{"formula": "GaAlNP", "sg": "P3m1", "xc": "PBE", "volume [Å³ per atom]": 15.5}
{"formula": "HfZr3O8", "sg": "Amm2", "case": "-1% isotropic strain within the (001) plane", "xc": "PBE", "volume [Å³ per atom]": 11.3}
{"formula": "MnFePt2", "sg": "Pmmm", "case": "+1.6% uniaxial strain along [010]", "xc": "MACE-MPA-0 (machine-learned potential)", "volume [Å³ per atom]": 14.5}
{"formula": "Li3Sb", "sg": "Fm-3m", "case": "-2.4% biaxial strain in the (111) plane", "experiment": "unstrained Li3Sb (Fm-3m): volume 17.75 Å³/atom (diffraction)", "xc": "MACE-MPA-0 (machine-learned potential)", "volume [Å³ per atom]": 16.8}
{"formula": "Fe2AlB2 MAB phase", "experiment": "volume 9.28 Å³/atom (diffraction)", "xc": "SevenNet-l3i5 (machine-learned potential)", "volume [Å³ per atom]": 9.2}
{"formula": "Sr2Ti2O3Se3", "sg": "Cmmm", "case": "at 3 GPa", "xc": "PBE", "volume [Å³ per atom]": 18.1}
{"formula": "WMoSe2Te2", "sg": "P3m1", "xc": "rev-vdW-DF2", "volume [Å³ per atom]": 22.8}
{"formula": "ScB2N3", "sg": "Cm", "case": "+1.5% biaxial strain in the (001) plane", "xc": "PBE", "volume [Å³ per atom]": 9.0}
{"formula": "LaGe2TaO6", "sg": "P4/mmm", "xc": "SevenNet-l3i5 (machine-learned potential)", "volume [Å³ per atom]": 15.7}
{"formula": "TiAu2", "sg": "I4/mmm", "case": "+1.6% isotropic strain within the (001) plane", "experiment": "unstrained TiAu2 (I4/mmm): volume 16.74 Å³/atom (diffraction)", "xc": "MACE-MPA-0 (machine-learned potential)", "volume [Å³ per atom]": 17.5}
{"formula": "Fe4Co5Pt", "sg": "Cmmm", "case": "uniaxially strained by -1% along [001]", "xc": "PET-OMat-S (machine-learned potential)", "volume [Å³ per atom]": 12.0}
{"formula": "Zr4C3N", "sg": "R-3m", "case": "-2.25% isotropic strain within the (0001) plane", "xc": "PET-OMAD-S (machine-learned potential)", "volume [Å³ per atom]": 12.1}